compound	space group	functional	V/N [Å3/atom]	expt.
NaCo₂O₄	Pmma	r²SCAN+U	10.7	-
CsMoO₂F₃	Imm2	r²SCAN+rVV10	17.2	CsMoO2F3 (Imma): volume = 17.89 Å³/atom (diffraction)